First-principles data

Compound  Symmetry  experimental value  Method  Result
ScHfAsTe2  R3m  -  DFT (r2SCAN)  intrinsic resistivity at 300 K 69.6 μΩ cm
InTa(PO4)2  C2/c  -  DFT (r2SCAN)  V/N 16.9 Å³ per atom
GaSiO2(PO4)  P1  -  DFT (r2SCAN)  ρ 3.23 g/cm^3; decomposition energy (negative if stable) 58 meV/atom; cohesive energy (E_coh) 5.60 eV/atom
KTl3  P63/mmc  -  DFT (r2SCAN)  net spin moment 0.00 μB per atom
NaVB4  P6/mmm  -  DFT (r2SCAN)  V/N 9.4 Å³ per atom
Mg2Rh2AgCd  P-3m1  -  DFT-PBE  net spin moment 0.00 μB per atom
MgWO4  I41/a  MgWO4 (P2/c): optical gap = 4.17 eV (at an unstated temperature, by ultraviolet–visible spectroscopy, on a sample made by solid-state reaction)  hybrid DFT (HSE06)  calculated minimum direct band gap 4.51 eV
RuIr  P-6m2  -  DFT-PBEsol  300 K nanowire resistivity for a square cross section 8 nm on a side 11.7 μΩ cm
Ni2CuBe2Si  P-3m1  -  DFT (r2SCAN)  net spin moment 0.00 μB per atom
NaGe2As2  R-3m  -  r2SCAN+rVV10  V/N 21.7 Å³ per atom
AsTe  Fm-3m  -  linear response in PBEsol  electron-phonon interaction constant λ 0.93
CaInAl  Pnma  -  DFT (r2SCAN)  V/N 24.7 Å³ per atom